DFT results

With GGA-PBEsol, we obtain for In₃BAsSb₃ (space group R3m, No. 160) (remark: without LO-TO splitting) a highest zone-center phonon frequency of 521 cm-1.

Calculations on TiHf₂SiC₄ (space group P3m1, No. 156) with SCAN+rVV10 yield a mean electron effective mass of 0.52 m_e.

Calculations on PdNiMnS₆ (space group P312, No. 149) with MS2 (remark: not the ground state) yield a net magnetic moment of 0.33 μB/atom.

With optPBE-vdW, we obtain for ZrTi4NbN6 (space group P3m1) a computed band gap of 0.00 eV.

Calculations on lithium hexafluoroniobate (space group Fm3̄m, No. 225) with PBE0 yield a computed smallest direct gap of 8.309 eV.

Calculations on MoPt2 (space group Fd-3m) with GGA-PBEsol yield a computed band gap of 0.00 eV.

With r2SCAN+D3(BJ), we obtain for 4H-Ag (space group P63/mmc) a volume of 16.9 Å³/atom. When it is measured, the volume is 18.04 Å³/atom (diffraction).

With r²SCAN, we obtain for In4Al3P4As3 (space group R3m) (remark: without LO-TO splitting) a highest zone-center phonon frequency of 450 cm-1.

With SCAN+rVV10, we obtain for TiLiRbF₆ (space group P312, No. 149) a computed smallest direct gap of 5.627 eV.

With PET-OMAD-S (machine-learned potential), we obtain for scandium(III) nitride (space group P6̄m2, No. 187) a volume of 11.4 Å³/atom. As measured, ScN (Fm-3m) has a volume of 10.94 Å³/atom (diffraction).

With mBEEF, we obtain for Sr₂SbBr (space group R3̄m, No. 166) a volume of 38.1 Å³/atom.

Calculations on Cu₃Li₂KP₂ (space group R3̄m, No. 166) with GGA-PBEsol yield a bulk modulus of 43 GPa.

Calculations on Al₄ZnCa (space group F4̄3m, No. 216) with r²SCAN yield a density of states within about 0.2 eV of the Fermi level of 0.425 states/eV per atom, a Drude plasma energy (mean over directions) of 6.264 eV and a resistivity times mean free path, ρλ (mean over directions) of 11.48 10⁻¹⁶ Ω m².

With HSE, we obtain for ordered BeHgS₀.₅Te₁.₅ (space group Pmm2, No. 25) (under biaxial strain of -2% in the (001) plane) a computed band gap of 0.87 eV.

With WC, we obtain for Y2LuAlO (space group P4/mmm) (at 15 GPa) a density of states within about 0.2 eV of the Fermi level of 0.484 states/eV per atom.

With DFT-LDA, we obtain for MoP (space group P-6m2) (-1.5% biaxial strain in the (11-20) plane) a density of states within about 0.2 eV of the Fermi level of 0.380 states/eV per atom, a mean Fermi velocity of 6.362 10⁵ m/s, an energy relative to the unstrained cell of 9.991 meV/atom and a mean in-plane stress, positive in tension of -7.746 GPa.

With GGA-PBEsol, we obtain for Zn₂SrK₂S₄ (space group C2/m, No. 12) a formation energy of -1.27 eV/atom.

With HSE12, we obtain for SnGe₂Te₃ (space group Cm, No. 8) a computed smallest direct gap of 0.602 eV.

Calculations on AuAg₄Ca (space group R3m, No. 160) with r²SCAN yield a volume of 19.8 Å³/atom.

Calculations on ordered AlP₀.₅Sb₀.₅ (space group P4̄m2, No. 115) (+2% biaxial strain parallel to (110), zero out-of-plane strain) with GGA-PBEsol yield an energy relative to the unstrained cell of 8.632 meV/atom and a mean in-plane stress, positive in tension of 2.773 GPa.

Calculations on ordered Mg₀.₅Zn₀.₅SnAs₂ (space group Pc, No. 7) with r²SCAN yield a formation energy of -0.33 eV/atom.

Calculations on InAu₃ (space group P6₃/mmc, No. 194) with r²SCAN yield a density of states within about 0.2 eV of the Fermi level of 0.321 states/eV per atom.

Calculations on WTaSe₃S (space group Pm, No. 6) (under biaxial strain of -0.75% in the (001) plane) with r²SCAN yield a density of states within about 0.2 eV of the Fermi level of 0.474 states/eV per atom.

Calculations on ordered In₀.₈Al₀.₂As₀.₆Sb₀.₄ (space group R3m, No. 160) (+1.5% biaxial strain parallel to (0001), zero out-of-plane strain) with r²SCAN yield a density of states within about 0.2 eV of the Fermi level of 0.033 states/eV per atom, an energy relative to the unstrained cell of 5.126 meV/atom and a mean in-plane stress, positive in tension of 1.764 GPa.